{"compound": "rhombohedral RhLiO3", "space_group": "R3c, No. 161", "method": "DFT (r2SCAN)", "calculated bandgap energy [eV]": 0.00}
{"compound": "hexagonal MoNbTe2Se2", "space_group": "P-6m2, No. 187", "method": "rev-vdW-DF2", "calculated bandgap energy [eV]": 0.00}
{"compound": "hexagonal NaBaCO3F", "space_group": "P-6m2, No. 187", "method": "evGW0", "calculated bandgap energy [eV]": 7.01}
{"compound": "BaCa3Te4", "space_group": "P63/mmc", "method": "r2SCAN+rVV10", "calculated bandgap energy [eV]": 1.68}
{"compound": "trigonal CdLiKSe2", "space_group": "P3m1, No. 156", "method": "G0W0 with spin-orbit coupling", "calculated bandgap energy [eV]": 2.65}
{"compound": "orthorhombic NbAgRb2Se4", "space_group": "Fddd, No. 70", "method": "hybrid DFT (HSE06)", "calculated bandgap energy [eV]": 2.61}
{"compound": "tetragonal Be2CuRh", "space_group": "P4/mmm, No. 123", "method": "DFT (r2SCAN)", "calculated bandgap energy [eV]": 0.00}
{"compound": "monoclinic BiRbS2", "space_group": "C2/c, No. 15", "lab value": "BiRbS2 (R-3m): band gap = 1.36 eV (300 K, thermal gap)", "method": "DD-r2SCANH with spin-orbit coupling", "calculated bandgap energy [eV]": 2.52}